Calculated properties

PET-OMat-S (machine-learned potential) gives InGa4Sb5 (R3m) a cell volume per atom of 31.3 Å3/atom.
PBE+U predicts that PdMn3O7 (P2_1/m, monoclinic) has a ΔH_f of -1.46 eV/atom.
r2SCAN meta-GGA predicts that WHfCSi (R3m) has a cell volume per atom of 14.2 Å3/atom.
GGA-PBE gives Tl2ZnZrS4 (C2/m, monoclinic) a crystal density of 6.054 g/cm³, a mean NN distance of 2.650 angstrom, a length of lattice vector a of 15.03 angstrom, a lattice parameter b of 3.713 angstrom, a lattice constant c of 6.862 angstrom and a cell angle beta (conventional cell) of 96.42 degrees.
GFN1-xTB (tight binding) predicts that zincblende Sn0.5Ge0.5 has a cell volume per atom of 28.3 Å3/atom.
GGA-PBE predicts that MgHfN2 (I-42d, tetragonal) (remark: without LO-TO splitting) has a maximum zone-center phonon frequency (no LO-TO splitting) of 741 cm⁻¹.
r2SCAN+rVV10 gives ordered W0.5Mo0.5Te2 (P-6m2, hexagonal) a cell volume per atom of 25.8 Å3/atom.
PBE+rVV10L predicts that NiO (Cmce, orthorhombic) (constrained to the SnO lattice) has a calculated E_g of 0.00 eV. When unstrained NiO (rocksalt, Fm-3m) is measured, the band gap is 4.2 eV.
revPBE predicts that PtSi (Pm-3m) has a DOS within ~0.2 eV of E_F of 0.329 states/eV per atom and a mean magnitude of the group velocity on the Fermi surface of 9.850 10⁵ m/s.
WC gives ordered Sn0.25Si0.75O2 (C2, monoclinic) a calculated direct band gap of 3.564 eV.
GGA-PBE predicts that TiCrC2 (R-3m, rhombohedral) (uniaxial strain ∥ [0001]: -3.6%) has a cell volume per atom of 9.0 Å3/atom.
GGA-PBEsol predicts that a sheet of MoSe2 (on the lattice of MoS2) (remark: without LO-TO splitting) has a maximum zone-center phonon frequency (no LO-TO splitting) of 363 cm⁻¹.
PET-MAD-S 1.6 (machine-learned potential) gives SbB5N6 (P3m1, trigonal) (remark: doubtful: it includes the strain energy of another functional's geometry) a ΔH_f of -0.58 eV/atom.
GGA-PBE gives Li2Be2SiS (P4mm, tetragonal) a crystal density of 1.870 g/cm³, a mean NN distance of 2.374 angstrom, a length of lattice vector a of 3.664 angstrom, a lattice constant c of 6.089 angstrom and an avg. NN distance at the Si site (4 neighbors) of 2.221 angstrom.
MACE-MPA-0 (machine-learned potential) predicts that SnMgO2 (P2_1/m, monoclinic) (remark: doubtful: it includes the strain energy of another functional's geometry) has a ΔH_f of -1.93 eV/atom.
r2SCAN meta-GGA predicts that ordered Sn0.875Ge0.125 (P-43m, cubic) (+1.5% biaxial strain parallel to (110)) has a DOS within ~0.2 eV of E_F of 0.068 states/eV per atom.
r2SCAN meta-GGA predicts that ordered Ga0.5Al0.5Ru (Fm-3m, cubic) (constrained to the GaNi2Al lattice) has a c44 of 206.3 GPa, a Hill-averaged Poisson ratio of 0.308, a polycrystalline longitudinal sound velocity of 7.590 km s⁻¹, a transverse acoustic velocity v_T in polycrystalline form of 4.001 km s⁻¹ and a Debye temperature from elastic constants of 585.0 K.
GGA-PBE gives ordered NbSe0.5S0.5 (P-6m2, hexagonal) a cell volume per atom of 16.8 Å3/atom.
SCAN predicts that NiAs-type CrSb (P63/mmc) (spins alternating (10-10) planes) (remark: doubtful: it includes the strain energy of another functional's geometry) has an energy difference ΔE relative to the ferromagnetically initialised solution of 30.66 meV per Cr atom.
DFT-LDA gives OsO3 (Pm-3m) a cell volume per atom of 12.4 Å3/atom.
r2SCAN+rVV10 gives orthorhombic GeSe a cell volume per atom of 23.8 Å3/atom. In the lab, it shows a volume of 22.91 Å³/atom (diffraction).
GGA-PBE gives YPbPS (P4/mmm) (+1.2% biaxial strain in the (001) plane) (remark: without LO-TO splitting) a maximum zone-center phonon frequency (no LO-TO splitting) of 199 cm⁻¹.
GGA-PBE predicts that In3Ga4AlAs8 (Pm, monoclinic) (+2% biaxial strain parallel to (001)) has a length of lattice vector a of 6.010 angstrom, a lattice parameter b of 4.260 angstrom, a lattice constant c of 16.62 angstrom, a crystal density of 4.876 g/cm³, a mean NN distance of 2.544 angstrom and a shortest In–X distance (X in the first shell) of 2.648 angstrom.
DFT-LDA predicts that PCl3 (P6_3, hexagonal) has a K_0 of 25 GPa.
GGA-PBEsol gives IrAl5 (R-3c, rhombohedral) (constrained to the CoAl5 lattice) a DOS within ~0.4 eV of E_F of 0.425 states/eV per atom.
MACE-MPA-0 (machine-learned potential) gives CaMgPt6O8 (Pm-3, cubic) a ΔH_f of -1.08 eV/atom.
LAK gives cubic RbCuF3 a ΔH_f of -2.50 eV/atom.
LDA (VWN)+U gives CdNiCl4 (C2/m, monoclinic) (uniaxial strain ∥ [010]: +2.4%) a largest atomic spin magnetic moment of 1.721 Bohr magnetons.
GGA-PBE predicts that HfNb2GeO8 (Cm) has a cell volume per atom of 14.3 Å3/atom.
GGA-PBE gives Mn3Co3Sn2 (Amm2, orthorhombic) ((001) biaxial strain, ε_∥ = -3%, ε_⊥ = 0) a calculated E_g of 0.00 eV.
GGA-PBE gives Pb2AlNbO6 (P4/mmm, tetragonal) (-1% biaxial strain parallel to (001)) (remark: without LO-TO splitting) a maximum zone-center phonon frequency (no LO-TO splitting) of 662 cm⁻¹.
GGA-PBE predicts that ordered Ta0.25Nb0.75O2 (Pmmm, orthorhombic) (-1% biaxial strain parallel to (010)) has a length of lattice vector a of 2.886 angstrom, a lattice parameter b of 7.050 angstrom, a lattice constant c of 6.955 angstrom, a crystal density of 6.895 g/cm³, a mean NN distance of 2.017 angstrom and a shortest O–X distance (X in the first shell) of 1.991 angstrom.